InGaO3 [Cm], -3% biaxial strain in the (100) plane by GGA-PBE -> volume 12.4 Å³/atom; vs lab value: unstrained InGaO3 (P63/mmc): volume 11.42 Å³/atom (diffraction)